| Formula | Space group | Case | Theory | Remark | Result | measured |
|---|---|---|---|---|---|---|
| Cr₃ZrHf₂N₆ | P-62m | - | PBEsol | doubtful: the average over energy may be far from the value at the Fermi level itself, and can even change the other way | density of states within about 0.4 eV of the Fermi energy 0.589 states/eV per atom | - |
| Ga₂GeTe | Fdd2 | I-42d configuration | PBEsol | - | average volume per atom 26 Å^3/atom | - |
| Hf2TiTe6 | C2/m | - | rev-vdW-DF2 | - | density of states within about 0.2 eV of the Fermi energy 0.351 states/eV per atom | - |
| Cu2GaAlO4 | P-3m1 | +1.6% biaxial strain in the (0001) plane, other dimensions held | optB88-vdW | - | CBM effective mass 0.52 m₀ | - |
| W₆VTa | Cmmm | - | PBEsol | - | incompressibility 293 GPa | - |
| Na2HfF6 | P-31m | - | PET-MAD-S 1.6 (machine-learned potential) | - | lowest Γ-point phonon frequency excluding acoustic modes (imaginary reported as negative) 72.21 cm-1 | - |
| Pd₆Co₂FeMn | P2₁/m | - | r2SCAN | - | average volume per atom 14 Å^3/atom | - |
| CuF₃ | C2/m | - | SOGGA11-X | - | magnetic moment 0.5 μB/atom | - |
| CePd2Al3In5 | Cm | -3% biaxial strain in the (100) plane | HSE06 | - | calculated band gap 0.0 eV | - |
| Ni₆PdCr | P4/mmm | - | optPBE-vdW | - | density of states within about 0.4 eV of the Fermi energy 1.522 states/eV per atom; maximum spin magnetic moment on a single atom 1.067 Bohr magnetons | - |
| TiMgF₆ | P-31c | -1.5% [0001] uniaxial strain | PET-MAD-S 1.6 (machine-learned potential) | - | strain-induced change in total energy 0.852 meV per atom; σ_uniaxial (tensile > 0) -1.489 GPa | - |
| PbCoZrLi | P4₂22 | - | PET-OMat-S (machine-learned potential) | - | E_f -0.1 eV per atom | - |
| ordered Cd₀.₂Hg₀.₈Se | I-4 | -3% equibiaxial strain in (001) | Stillinger-Weber (force field) | - | strain-induced change in total energy 11.40 meV per atom; average in-plane normal stress (+ tensile, − compressive) -2.205 GPa | - |
| CuNi₂RuFe₂ | C2 | parallel spin configuration | HSEsol | - | calculated band gap 0.0 eV | - |
| AgOsTaO₆ | P312 | -1% equibiaxial strain in (0001) | r2SCAN | - | average volume per atom 13 Å^3/atom | - |
| B2 VRu | Pm-3m | started as P4/mmm | WC | doubtful: it includes the strain energy of another functional's geometry | relative energy E_rel vs. the CsCl-type polymorph -0.030 meV per atom | - |
| Sn₂CdPbSe₄ | P2 | - | PBEsol | - | average volume per atom 26 Å^3/atom | - |
| VAg6In | P4/mmm | - | PBEsol | not the ground state | transverse acoustic velocity v_T in polycrystalline form 1.785 km/s; Debye characteristic temperature from elastic data 232.6 K | - |
| ScTlSe2O8 | P-3m1 | on the lattice of ScTlS2O8 | DD-RSH-CAM | - | calculated E_g (direct) 7.607 eV | - |
| SO₂ | Aea2 | P = 0.5 GPa | rev-vdW-DF2 | - | average volume per atom 17 Å^3/atom | SO2 (Aea2) at ambient pressure: volume 18.45 Å³/atom (143 K, diffraction) |
| Pt₁₀Mn | C2/m | - | PET-OMat-S (machine-learned potential) | - | lowest Γ-point phonon frequency excluding acoustic modes (imaginary reported as negative) 73.66 cm-1 | - |
| Ga₅InAg | P4/mmm | (110) biaxial strain, ε_∥ = +2.4%, ε_⊥ = 0 | r²SCAN+SOC | doubtful | strain-induced change in total energy 5.861 meV per atom | - |
| Al₂Zr₅C₃ | R-3m | - | LDA | - | calculated band gap 0.0 eV | - |
| Al5P3As2 | C2 | - | DD-RSH-CAM | - | calculated E_g (direct) 2.663 eV | - |
| BaNiIrSi2 | I-4m2 | - | PBEsol | - | density of states within about 0.2 eV of the Fermi energy 0.594 states/eV per atom; G_Hill 32.04 GPa; polycrystalline Young's modulus (Hill) 83.00 GPa; C11 137.0 GPa; C12 28.20 GPa; C13 59.40 GPa | - |
| NiIrSi | P4/nmm | P = 3 GPa | PBEsol | - | density of states within about 0.2 eV of the Fermi energy 0.768 states/eV per atom | - |
| FeCaOTe | Cmcm | - | r2SCAN | - | m_h* (harmonic average over directions) 2.009 m₀; maximum spin magnetic moment on a single atom 3.412 Bohr magnetons | - |
| In₂Zn₂Au₂Sc₃ | Cm | - | r2SCAN | - | incompressibility 94 GPa | - |
| XeCl₄ | I4/m | P = 4 GPa | r²SCAN+D3(BJ)-ATM | - | CBM effective mass 0.59 m₀ | - |
| L21 SnCuNi₂ | - | P = 4 GPa | r2SCAN | - | average volume per atom 13 Å^3/atom | SnCuNi2 (Fm-3m) at ambient pressure: volume 13.05 Å³/atom (diffraction) |
| Ba2Mg4CoPt | Pm | - | HSE06 | doubtful: it includes the strain energy of another functional's geometry | E_f -0.3 eV per atom | - |
| CaRuCuSi2 | F222 | I-4m2 order | AM05 | - | density of states within about 0.4 eV of the Fermi energy 0.547 states/eV per atom | - |